Compound; Space group; Case; Theory; Remark; Volume [Å³/atom]; measured
Ti3Au; P4/mmm; biaxially strained by +1% in the (001) plane; EAM (force field); doubtful: it relaxed to a cell whose proportions differ from the given one's by over 8%; 18.1; unstrained Ti3Au (Pm-3m): volume = 17.83 Å³/atom (diffraction)
LaVO4; I41/a; started as C2/c; LDA; -; 12.8; LaVO4 (P21/c): volume = 13.90 Å³/atom (293 K, diffraction)
CuCrSe2; R3m; -; HSE06; -; 19.3; volume = 18.89 Å³/atom (diffraction)
Cr2InB2; Cmmm; -; HSE06; -; 10.5; -
Ta5V; P-3m1; -; SevenNet-0 (machine-learned potential); -; 17.5; -
KAgZnS2; P2/c; -; SevenNet-l3i5 (machine-learned potential); -; 25.3; -
TlGaCl3F3; P1; -; PET-MAD-S 1.6 (machine-learned potential); -; 18.7; -
Mg2PbSnSe4; Pmm2; -; PBEsol; -; 24.1; -
ordered Sc0.25In0.75N; P-43m; -; MACE-MPA-0 (machine-learned potential); -; 15.8; -
AgPbBi; C2/m; -; N12; -; 28.3; -
TlHF2; R-3m; ε_[0001] = -1%, uniaxial; PBEsol; -; 19.2; -
CoSi; C2/m; -; PET-OMAD-S (machine-learned potential); -; 11.9; -